Computed values

| compound | symmetry | case | experiment | method | remark | result |
|---|---|---|---|---|---|---|
| AgAuN2O6 | No. 3 | under 4 GPa pressure | - | LDA | - | computed bandgap energy 1.14 eV |
| Pb3Hg4STe6 | R3m | on the lattice of Cd3Hg4STe6 | - | r2SCAN | - | average nearest-neighbor distance 2.787 Å; mean Pb-site bond distance (CN = 4) 2.967 Å |
| C18H12N4 | No. 2 | (001) biaxial strain, ε = +1.5% | - | vdW-DF2 | - | effective mass of electrons 1.80 m₀ |
| Cd3MnS3Se | P4/mmm | - | - | vdW-DF2 | not the ground state | magnetic moment 0.62 Bohr magnetons per atom |
| Pt5PdSe12 | No. 12 | - | - | r2SCAN-L | - | DOS within ~0.4 eV of EF 0.213 states/eV per atom |
| SnC | P63mc | +1.6% uniaxial strain along [11-20] | - | SevenNet-0 (machine-learned potential) | - | E(ε) − E(0) 2.609 meV atom⁻¹; axial stress under uniaxial loading (tensile positive) 3.178 GPa |
| Hg4SSeTe2 | No. 40 | - | - | Stillinger-Weber (force field) | - | VRH shear modulus G 16.55 GPa; aggregate Young's modulus Y (VRH) 44.62 GPa; max. Γ phonon freq. (computed cell) 326.2 cm-1; energy per atom referenced to the I-42m atomic arrangement -1.129 meV atom⁻¹; Poisson's ratio (Voigt–Reuss–Hill average) 0.348; longitudinal sound speed in the polycrystalline material 2.961 km/s |
| ScTi2B6 | P6/mmm | - | - | SevenNet-l3i5 (machine-learned potential) | - | ΔEf -1.01 eV per atom |
| PtTa2Te6 | No. 2 | - | - | r2SCAN+D3(BJ) | - | ΔEf -0.39 eV per atom |
| Sc2MnCuSi4 | No. 38 | (001) biaxial strain, ε = -2.4% | - | CHGNet 0.3.0 (machine-learned potential) | - | volume 14.3 Å3/atom |
| AuCl3 | No. 14 | (001) biaxial strain, ε = +0.75% | AuCl3 (P21/c): a = 6.57, b = 11.04, c = 6.44 Å (X-ray cell quoted from Acta Cryst. 11, on the paper's own axes) | r2SCAN+D3(BJ) | doubtful: two programs disagree under rev-vdW-DF2 | b-axis length 11.02 Å |
| TaSe5 | No. 63 | - | - | vdW-DF-cx | - | DOS within ~0.4 eV of EF 0.346 states/eV per atom |